With DFT-PBE, we obtain for a sheet of CuF2 (-1.2% biaxial strain in its plane) a hole effective mass (harmonic mean over directions) of 1.942 m0, a largest single-site spin moment (m_max) of 0.709 μ_B, an energy relative to the unstrained structure of 1.763 meV/atom and a mean in-plane 2D stress (positive = tensile) of -0.527 N/m. Calculations on NaLiTaNbO6 [C2] with MACE-MPA-0 (machine-learned potential) yield a ΔHf of -2.7 eV/atom. Calculations on ordered Ga0.5Al0.5P [P3m1] with DFT-PBEsol yield a V/N of 20 Å^3/atom. Calculations on GaBP2 [R3m] ((0001) plane strained biaxially by -2%) with DFT-PBE yield an energy relative to the unstrained structure of 9.815 meV/atom and an average in-plane normal stress (+ tensile, − compressive) of -5.014 GPa. Calculations on Ga3B2As4Sb [R3m] ((0001) plane strained biaxially by -1%) with DFT-PBE yield a V/N of 20 Å^3/atom. With BKS (force field), we obtain for β-cristobalite SiO2 [I-42d] (remark: doubtful) a V/N of 17 Å^3/atom. Measurements on SiO2 (P3221) find a volume of 12.57 Å³/atom (diffraction). Calculations on ThGeO4 (thorium germanate) [I41/amd] (under uniaxial strain of -3% in the [100] direction, other dimensions fixed) with SevenNet-0 (machine-learned potential) yield an energy relative to the unstrained structure of 11.72 meV/atom and an applied uniaxial stress (σ > 0 for tension) of -8.828 GPa. Calculations on Al3O4 (aluminum oxide) [Imma] (at 3 GPa) with RPBE yield a calculated energy band gap of 0.0 eV. With DFT-PBE, we obtain for In2AlBi3 intermetallic [P3m1] a second-order elastic constant C44 of 14.22 GPa. With MACE-MPA-0 (machine-learned potential), we obtain for Cd2GeSiO6 [R3] a second-order elastic constant C44 of 28.55 GPa, a VRH Poisson's ratio of 0.340, a longitudinal acoustic velocity (polycrystalline average) of 6.016 km/s, a shear sound speed (polycrystalline) of 2.964 km/s and a θD from the mean sound velocity of 442.0 K. With MACE-MPA-0 (machine-learned potential), we obtain for CaSrHf2O6 [Amm2] a V/N of 14 Å^3/atom. With DFT-r2SCAN, we obtain for YPdInO4 (yttrium palladium indium oxide) [I4mm] (at the lattice parameters of LaPdInO4) a calculated minimum direct energy gap of 0.988 eV. With RPBE, we obtain for beta-Li2SO4 [P21/c] (-3% uniaxial strain along [010]) an energy relative to the unstrained structure of 1.885 meV/atom and an applied uniaxial stress (σ > 0 for tension) of -1.530 GPa. Calculations on AgInSn intermetallic [Imm2] with BLYP (remark: doubtful: it includes the strain energy of another functional's geometry) yield a ΔHf of 0.3 eV/atom. With DFT-PBEsol, we obtain for AlBN2 [P3m1] an a-axis lattice constant of 2.851 Å, a unit-cell edge length c of 4.665 Å, a mass per unit volume of 3.327 g/cm3, a mean nearest-neighbour (NN) spacing of 1.641 Å, a shortest bond length from B to its first coordination sphere of 1.518 Å and a maximum first-shell B–neighbour separation r_max of 1.518 Å. With TPSS, we obtain for In4GaSbAs4 [I-4m2] (remark: doubtful: it includes the strain energy of another functional's geometry) a ΔHf of -0.2 eV/atom. With MACE-MPA-0+D3(BJ) (machine-learned potential), we obtain for AgH (silver hydride) [P63mc] a bulk elastic modulus of 99 GPa. With DFT-HSE06, we obtain for Sr2HfPbO6 (strontium hafnium lead oxide) [Fm-3m] a calculated energy band gap of 3.8 eV. Calculations on MnP-type nickel monosilicide (sheared by +3.38% between the [100] and [010] axes) with PET-OMat-S (machine-learned potential) yield an energy relative to the unstrained structure of 5.112 meV/atom and a shearing stress (τ) of 3.997 GPa. With DFT-PBEsol, we obtain for Zr3O (zirconium oxide) [P6322] an a-axis lattice constant of 5.587 Å, a unit-cell edge length c of 5.158 Å, a mass per unit volume of 6.899 g/cm3, a mean nearest-neighbour (NN) spacing of 2.251 Å, a shortest bond length from Zr to its first coordination sphere of 2.251 Å and a maximum first-shell Zr–neighbour separation r_max of 2.251 Å. In experiments on Zr3O (P6322), a = 5.617, c = 5.185 Å (powder, doped, neutron diffraction). With DFT-PBEsol, we obtain for KTl2AsO4 [I-42m] (remark: doubtful) an εs of 20. Calculations on HgSnSeTe [P4/mmm] (at the lattice parameters of PbSnSeTe) with DFT-PBE yield a mean nearest-neighbour (NN) spacing of 3.157 Å and an average distance from the Hg site to its 6 nearest neighbors of 3.160 Å. Calculations on MnCoF4 (manganese cobalt fluoride) [Cmm2] (uniaxial [010] strain of +1.6%) with DFT-PBE yield an a-axis lattice constant of 6.839 Å, a lattice parameter b of 6.945 Å, a unit-cell edge length c of 3.252 Å, a mass per unit volume of 4.082 g/cm3, a mean nearest-neighbour (NN) spacing of 2.066 Å and a shortest bond length from Mn to its first coordination sphere of 2.114 Å. Calculations on MoVS4 (molybdenum vanadium sulfide) [P-6m2] (ε_biax = +1% in the (0001) plane, all other strains zero) with PBE+D3(BJ) yield a calculated energy band gap of 0.0 eV.